First-principles data

## TiP2O6F2 (P-3)
r²SCAN+rVV10 results
remark: without LO-TO splitting
highest phonon wavenumber at q = 0 (without LO–TO splitting): 1142 cm^-1

## Zr2CS MAX phase (P63/mmc)
r²SCAN results
remark: without LO-TO splitting
highest phonon wavenumber at q = 0 (without LO–TO splitting): 567 cm^-1

## BiZrSi2O8 (I-4m2)
r²SCAN results
remark: has imaginary modes; without LO-TO splitting
highest phonon wavenumber at q = 0 (without LO–TO splitting): 995 cm^-1

## triclinic Br$_{6}$Li$_{2}$PdTl (P$\bar{1}$, no. 2)
r²SCAN+rVV10 results
remark: without LO-TO splitting
highest phonon wavenumber at q = 0 (without LO–TO splitting): 282 cm^-1

## orthorhombic Al$_{2}$S$_{4}$Sr (Fddd, no. 70)
r²SCAN results
remark: without LO-TO splitting
highest phonon wavenumber at q = 0 (without LO–TO splitting): 527 cm^-1

## rhombohedral HfMnO$_{12}$S$_{3}$ (R3c, no. 161)
r²SCAN+U results
remark: without LO-TO splitting
highest phonon wavenumber at q = 0 (without LO–TO splitting): 1347 cm^-1

## hexagonal CdClHO (P6$_{3}$mc, no. 186)
r²SCAN+rVV10 results
remark: without LO-TO splitting
highest phonon wavenumber at q = 0 (without LO–TO splitting): 3718 cm^-1

## SrTi4(PO4)6 (R-3)
r²SCAN results
remark: without LO-TO splitting
highest phonon wavenumber at q = 0 (without LO–TO splitting): 1211 cm^-1

## monoclinic AgBaF$_{6}$Ni (C2, no. 5)
r²SCAN+U results
remark: without LO-TO splitting
highest phonon wavenumber at q = 0 (without LO–TO splitting): 440 cm^-1

## orthorhombic CK$_{3}$NiO$_{7}$P (Pmmn, no. 59)
r²SCAN+U results
remark: without LO-TO splitting
highest phonon wavenumber at q = 0 (without LO–TO splitting): 1537 cm^-1

## orthorhombic AsLa$_{4}$NP$_{2}$ (Cmcm, no. 63)
r²SCAN+rVV10 results
remark: has imaginary modes; without LO-TO splitting
highest phonon wavenumber at q = 0 (without LO–TO splitting): 466 cm^-1

## triclinic Bi$_{6}$O$_{20}$SrV$_{4}$ (P$\bar{1}$, no. 2)
r²SCAN results
remark: without LO-TO splitting
highest phonon wavenumber at q = 0 (without LO–TO splitting): 873 cm^-1

## cubic Ag$_{7}$PS$_{6}$ (P2$_{1}$3, no. 198)
r²SCAN results
remark: without LO-TO splitting
highest phonon wavenumber at q = 0 (without LO–TO splitting): 526 cm^-1

## monoclinic Fe$_{3}$Ge$_{2}$O$_{8}$ (P2$_{1}$/c, no. 14)
r²SCAN+U results
remark: without LO-TO splitting
highest phonon wavenumber at q = 0 (without LO–TO splitting): 825 cm^-1

## trigonal BaO$_{6}$PtSb (P312, no. 149)
r²SCAN results
remark: without LO-TO splitting
highest phonon wavenumber at q = 0 (without LO–TO splitting): 653 cm^-1

## monoclinic Cr$_{2}$CuNiO$_{8}$ (C2/m, no. 12)
r²SCAN+U results
remark: has imaginary modes; without LO-TO splitting
highest phonon wavenumber at q = 0 (without LO–TO splitting): 976 cm^-1

## orthorhombic Bi3AlO6 (Cmc2_1)
r²SCAN results
remark: has imaginary modes; without LO-TO splitting
highest phonon wavenumber at q = 0 (without LO–TO splitting): 753 cm^-1

## monoclinic BaBeO$_{4}$Si (Cm, no. 8)
r²SCAN results
remark: without LO-TO splitting
highest phonon wavenumber at q = 0 (without LO–TO splitting): 977 cm^-1

## MgFeF5 (C2/c)
r²SCAN+U results
remark: has imaginary modes; without LO-TO splitting
highest phonon wavenumber at q = 0 (without LO–TO splitting): 640 cm^-1

## monoclinic O$_{2}$Si (Cc, no. 9)
r²SCAN results
remark: without LO-TO splitting
highest phonon wavenumber at q = 0 (without LO–TO splitting): 1251 cm^-1
expt.: O2Si (P42/mnm): highest zone-centre phonon 966.2 cm⁻¹ (Raman)

## cubic spinel GeO$_{4}$Zn$_{2}$
r²SCAN results
remark: without LO-TO splitting
highest phonon wavenumber at q = 0 (without LO–TO splitting): 753 cm^-1
expt.: GeO4Zn2 (R-3): highest zone-centre phonon 802 cm⁻¹ (micro-Raman)

## tetragonal CrMnO$_{6}$Sn (P4$_{2}$nm, no. 102)
r²SCAN+U results
remark: without LO-TO splitting
highest phonon wavenumber at q = 0 (without LO–TO splitting): 792 cm^-1

## orthorhombic AuK$_{2}$S$_{4}$Ta (Fddd, no. 70)
r²SCAN+rVV10 results
remark: has imaginary modes; without LO-TO splitting
highest phonon wavenumber at q = 0 (without LO–TO splitting): 430 cm^-1

## Mg2GeO4 (Fd-3m)
r²SCAN results
remark: without LO-TO splitting
highest phonon wavenumber at q = 0 (without LO–TO splitting): 771 cm^-1
expt.: highest zone-centre phonon 777 cm⁻¹ (powder, Raman)

## tetragonal Cr$_{8}$Fe$_{3}$MgO$_{16}$ (P$\bar{4}$m2, no. 115)
r²SCAN+U results
remark: without LO-TO splitting
highest phonon wavenumber at q = 0 (without LO–TO splitting): 681 cm^-1

## gillespite-type CaCrO$_{10}$Si$_{4}$
r²SCAN+U results
remark: without LO-TO splitting
highest phonon wavenumber at q = 0 (without LO–TO splitting): 1285 cm^-1

## monoclinic MnN$_{2}$Sr (P2$_{1}$/c, no. 14)
r²SCAN results
remark: without LO-TO splitting
highest phonon wavenumber at q = 0 (without LO–TO splitting): 687 cm^-1

## AgCu2F8 (I222)
r²SCAN results
remark: has imaginary modes; without LO-TO splitting
highest phonon wavenumber at q = 0 (without LO–TO splitting): 642 cm^-1

## cubic Al$_{3}$Fe$_{2}$Si (Fd$\bar{3}$m, no. 227)
r²SCAN results
remark: without LO-TO splitting
highest phonon wavenumber at q = 0 (without LO–TO splitting): 415 cm^-1

## orthorhombic EuKO$_{4}$P (Pnma, no. 62)
r²SCAN results
remark: has imaginary modes; without LO-TO splitting
highest phonon wavenumber at q = 0 (without LO–TO splitting): 1082 cm^-1

## rhombohedral P$_{2}$S$_{6}$Sn$_{2}$ (R$\bar{3}$, no. 148)
r²SCAN+rVV10 results
remark: without LO-TO splitting
highest phonon wavenumber at q = 0 (without LO–TO splitting): 560 cm^-1

## hexagonal MoSe$_{4}$Te$_{2}$W$_{2}$ (P$\bar{6}$m2, no. 187)
r²SCAN+rVV10 results
remark: without LO-TO splitting
highest phonon wavenumber at q = 0 (without LO–TO splitting): 302 cm^-1